First-principles data

FeNiB2 (Pmc2_1) (+2.25% shear deformation between [001] and [010]) was studied in PET-MAD-S 1.6 (machine-learned potential), where its energy relative to the unstrained cell equals 1.610 meV/atom and its shear stress equals 3.037 GPa.

Within LAK, vanadium dioxide (Pnma) is found to have a largest spin moment on one atom of 1.105 μB.

Within SevenNet-0 (machine-learned potential), PbSn2C3 (P3m1) (-2% axial strain in the [0001] direction) is found to have a volume of 16.9 Å³ per atom.

Within DFT (LDA), alpha-titanium ((10-10) plane strained biaxially by -2.4%) is found to have a lattice constant c of 4.418 Å, a density of 5.049 g/cm³, a mean distance to the nearest neighbour of 2.717 Å, a shortest distance from Ti to its first shell of neighbours of 2.717 Å, a longest distance from Ti to its first shell of neighbours of 2.908 Å and a strain normal to the (10-10) plane of 2.800 %. Measurements on unstrained Ti (P63/mmc) find a = 2.95, c = 4.72 Å. Measurements on unstrained Ti (α, hexagonal close-packed, P63/mmc) find a density of 4.51 g/cm³ (298 K).

Within DFT-PBEsol, TiBiFe2O6 (R3) ((11-20) plane strained biaxially by -2%) is found to have a density of states within about 0.2 eV of the Fermi level of 0.751 states/eV per atom, a largest spin moment on one atom of 3.501 μB, an energy relative to the unstrained cell of 5.647 meV/atom and a mean in-plane stress, positive in tension of -3.926 GPa.

Within DFT (r2SCAN), Ti2NbN3 (Immm) is found to have a density of states within about 0.4 eV of the Fermi level of 0.416 states/eV per atom and an energy relative to the Pmmm order of -9.524 meV/atom.

ordered Cd0.2Mg0.8O (I-4m2) ((001) plane strained biaxially by -1.6%) was studied in DFT-PBEsol, where its energy relative to the unstrained cell equals 1.754 meV/atom and its mean in-plane stress, positive in tension equals -1.367 GPa.

defect chalcopyrite zinc gallium selenide (I-4) ((001) plane strained biaxially by +1%) was studied in GLLB-SC, where its hole mass (harmonic mean over directions) equals 0.357 m_e.

RuCoNi2 (P-6m2) was studied in DFT-PBEsol, where its Drude plasma energy (along c) equals 4.746 eV, its resistivity times mean free path, ρλ (mean over directions) equals 5.944 10⁻¹⁶ Ω m², its resistivity times mean free path, ρλ (in the basal plane) equals 5.420 10⁻¹⁶ Ω m² and its resistivity times mean free path, ρλ (along c) equals 7.370 10⁻¹⁶ Ω m².

GeSiO4 (Imm2) (at 7.5 GPa) was studied in DFT (LDA), where its calculated band gap equals 4.16 eV.

CsTiOSe (Pmm2) was studied in SevenNet-0 (machine-learned potential), where its volume equals 27.6 Å³ per atom.

Within DFT (r2SCAN), Na5VO4 (Pmmn) is found to have a calculated gap between filled and empty bands at the mesh's k-points, which can be wider than the band gap (0 if under 0.1 eV) of 0.00 eV.

Within SevenNet-0 (machine-learned potential), CoRhNiAl3 (P3m1) (remark: without LO-TO splitting) is found to have a top optical phonon of 279 cm⁻¹.

Within PET-OMat-S (machine-learned potential), Hf7CN6 (R-3m) ((0001) plane strained biaxially by +2%) is found to have a volume of 12.1 Å³ per atom.

Zr2N (P4_2/mnm) was studied in DFT (r2SCAN), where its energy of formation equals -1.42 eV per atom.

HfSi5N8 (I-4) was studied in GFN1-xTB (tight binding) (remark: doubtful: the cell is unstable against strain in DFT), where its bulk modulus equals 189 GPa.

Within DFT (r2SCAN), Na6ZnSn2 (C2/m) is found to have an energy of formation of -0.23 eV per atom.

Within PET-OMat-S (machine-learned potential), ordered Hg0.5Mg0.5Se0.5Te0.5 (P4/mmm) is found to have an energy of formation of -0.47 eV per atom.

Within DFT-PBE, C15 MgZn2 (Fd-3m) is found to have a volume of 16.7 Å³ per atom. When MgZn2 (P63/mmc) is measured, the volume is 16.23 Å³/atom (diffraction).

MnCu4Al5 (Imma) was studied in DFT-PBE, where its lattice constant a equals 3.442 Å, its lattice constant b equals 3.928 Å and its lattice constant c equals 39.83 Å.

Na3As-type lithium phosphide ((0001) plane strained biaxially by +1%) was studied in CHGNet 0.3.0 (machine-learned potential), where its energy relative to the unstrained cell equals 0.741 meV/atom and its mean in-plane stress, positive in tension equals 0.831 GPa.

Within PBE+D3(BJ), HfSn3S7Se (P3m1) (P = 1.5 GPa) is found to have a calculated band gap of 0.59 eV.

Ga2AlN3 (Immm) (-1% uniaxial strain along [100]) was studied in PET-MAD-S 1.6 (machine-learned potential), where its volume equals 8.9 Å³ per atom.

Within SevenNet-0 (machine-learned potential), TaTiSiGe (Pm) is found to have a shear modulus (Hill average) of 46.35 GPa and a Young's modulus (Hill average) of 125.8 GPa.